Formula	Space group	System	Theory	Remark	Result	experiment
K3Sb2Cl9	No. 150	-	PBEsol	-	directional harmonic mean hole mass ⟨1/m_h*⟩⁻¹ 0.787 m0	-
Sc4InN5	R-3m	+0.75% biaxial strain in the (10-10) plane	PBE	-	directional harmonic mean hole mass ⟨1/m_h*⟩⁻¹ 0.399 m0; E_strained − E_unstrained 1.605 meV/atom; mean in-plane stress (negative in compression) 3.082 GPa	-
SnHf3O8	No. 156	+1.5% biaxial strain in the (0001) plane	LDA	doubtful	directional harmonic mean hole mass ⟨1/m_h*⟩⁻¹ 1.701 m0	-
Ca2TiZrO6	No. 123	-	r2SCAN	doubtful	directional harmonic mean hole mass ⟨1/m_h*⟩⁻¹ 1.318 m0	-
PbHfO2S	No. 123	at 6 GPa	PBE	doubtful	directional harmonic mean hole mass ⟨1/m_h*⟩⁻¹ 0.287 m0	-
Sn3N4	No. 220	-	PBEsol	doubtful: the gap is so narrow that the bands may be inverted	directional harmonic mean hole mass ⟨1/m_h*⟩⁻¹ 0.908 m0	-
ordered GeS0.5Se0.5	No. 31	-0.8% biaxial strain in the (010) plane	LDA	-	directional harmonic mean hole mass ⟨1/m_h*⟩⁻¹ 0.272 m0	-
GaTe	-	sheet	r2SCAN	-	directional harmonic mean hole mass ⟨1/m_h*⟩⁻¹ 1.918 m0; average in-plane Young's modulus Y_2D 65.31 N/m	-
SrCaHf2O6	No. 25	-	PBEsol	doubtful	directional harmonic mean hole mass ⟨1/m_h*⟩⁻¹ 1.742 m0	-
Sc2InGaO6	No. 146	-0.75% biaxial strain in the (10-10) plane	PBE	doubtful	directional harmonic mean hole mass ⟨1/m_h*⟩⁻¹ 2.122 m0	-
Nb2O5	No. 59	+2.25% biaxial strain in the (010) plane, other dimensions held	r2SCAN+rVV10	-	directional harmonic mean hole mass ⟨1/m_h*⟩⁻¹ 2.196 m0	-
Sc3Y2Al3N8	No. 8	-2.4% biaxial strain in the (010) plane	PBE	-	directional harmonic mean hole mass ⟨1/m_h*⟩⁻¹ 0.530 m0; E_strained − E_unstrained 14.15 meV/atom; mean in-plane stress (negative in compression) -8.551 GPa	-
Y3ScO6	R3	-0.5% biaxial strain in the (10-10) plane	LDA	doubtful	directional harmonic mean hole mass ⟨1/m_h*⟩⁻¹ 2.708 m0	-
CsRbGe2Cl6	No. 6	+1.6% uniaxial strain along [100], other dimensions held	revPBE+D3(BJ)	doubtful	directional harmonic mean hole mass ⟨1/m_h*⟩⁻¹ 2.401 m0	-
PbNb2O6	R3	-0.5% biaxial strain in the (0001) plane	r2SCAN	-	directional harmonic mean hole mass ⟨1/m_h*⟩⁻¹ 2.045 m0; E_strained − E_unstrained 0.711 meV/atom; mean in-plane stress (negative in compression) -1.159 GPa	-
HfZrSi2O8	Cmm2	on the lattice of HfZrTi2O8	PBE	-	directional harmonic mean hole mass ⟨1/m_h*⟩⁻¹ 2.742 m0	-
NaCu7O4	No. 12	-	PBE	doubtful	directional harmonic mean hole mass ⟨1/m_h*⟩⁻¹ 1.118 m0	-
MoW3S6Se2	No. 8	-0.8% uniaxial strain along [001]	r2SCAN	-	directional harmonic mean hole mass ⟨1/m_h*⟩⁻¹ 0.690 m0	-
MoO3	No. 33	+0.75% shear strain between [001] and [010]	r2SCAN	doubtful	directional harmonic mean hole mass ⟨1/m_h*⟩⁻¹ 3.354 m0	-
ordered WS0.5Se1.5	No. 164	-	PBE+D3(BJ)	-	directional harmonic mean hole mass ⟨1/m_h*⟩⁻¹ 0.850 m0	-
Li4TeO5	No. 2	-3% biaxial strain in the (010) plane	PBE	-	directional harmonic mean hole mass ⟨1/m_h*⟩⁻¹ 2.042 m0	-
BaSrPb2O6	No. 44	+4.5% shear strain between [100] and [010]	PBEsol	doubtful	directional harmonic mean hole mass ⟨1/m_h*⟩⁻¹ 1.632 m0	-
ordered CdS0.75Se0.25	No. 156	-	optB88-vdW	-	directional harmonic mean hole mass ⟨1/m_h*⟩⁻¹ 0.285 m0	-
SnHfSi2O8	No. 156	-	PBEsol	doubtful	directional harmonic mean hole mass ⟨1/m_h*⟩⁻¹ 2.307 m0	-
ordered Ge0.5Si0.5O2	No. 65	at 6 GPa	GLLB-SC	-	directional harmonic mean hole mass ⟨1/m_h*⟩⁻¹ 1.287 m0	-
Rb2AgAsO4	No. 11	-	PBEsol	doubtful	directional harmonic mean hole mass ⟨1/m_h*⟩⁻¹ 1.951 m0	-
Ruddlesden-Popper Sr2TiO4	I4/mmm	+1% biaxial strain in the (110) plane	PBE	doubtful	directional harmonic mean hole mass ⟨1/m_h*⟩⁻¹ 1.526 m0	-
K2Sn2PSb	P3m1	-	rev-vdW-DF2	-	directional harmonic mean hole mass ⟨1/m_h*⟩⁻¹ 0.266 m0; isotropic shear modulus μ (Hill approximation) 15.40 GPa; aggregate Young's modulus Y (VRH) 38.25 GPa; elastic stiffness constant C11 49.25 GPa; elastic stiffness constant C12 15.40 GPa	-
orthorhombic GeS	-	-0.5% biaxial strain in the (100) plane	LDA	-	directional harmonic mean hole mass ⟨1/m_h*⟩⁻¹ 0.479 m0	unstrained GeS (orthorhombic layered, Pnma): hole mass = 1.59 m_e (along b, 77 K, ARPES)
BaSeS	No. 9	-	PBE+D3(BJ)	doubtful	directional harmonic mean hole mass ⟨1/m_h*⟩⁻¹ 1.345 m0	-
Sr2AlSbO6	No. 225	at 10 GPa	PBE	doubtful	directional harmonic mean hole mass ⟨1/m_h*⟩⁻¹ 0.933 m0	-
HfS2	-	sheet, +2.25% biaxial strain in its plane	MS2	-	directional harmonic mean hole mass ⟨1/m_h*⟩⁻¹ 0.280 m0; E_strained − E_unstrained 10.74 meV/atom; average in-plane stress (tensile positive) 2.096 N/m	-